Computed values

Formula  Symmetry  Functional  Remark  ω_max(Γ) [cm^-1]  experiment
NaNO2  Imm2  RPBE  without LO-TO splitting  1295  highest zone-centre phonon 1320 cm⁻¹ (ferroelectric, 298 K, A1 internal mode nu1, only TO modes listed)
Cs2HfF6  P-3m1  BEEF-vdW  without LO-TO splitting  557  -
SrFe12O19  P63/mmc  r²SCAN+U, harmonic  without LO-TO splitting  730  SrFe12O19 (hexagonal M-type hexaferrite, P63/mmc): highest zone-centre phonon 734 cm⁻¹ (film, 300 K, Raman)
B1 MgS  -  B3LYP  without LO-TO splitting  202  highest zone-centre phonon 240 cm⁻¹ (infrared spectroscopy)
chalcopyrite CuFeS2  -  revPBE  without LO-TO splitting  341  -
sulvanite (Cu3VS4)  -  rVV10  without LO-TO splitting  421  -
Ti2InC MAX phase  -  revTPSS  without LO-TO splitting  649  -
NaCl-type YbS  -  optB86b-vdW  without LO-TO splitting  232  zone-centre TO phonon 195 cm⁻¹ (300 K)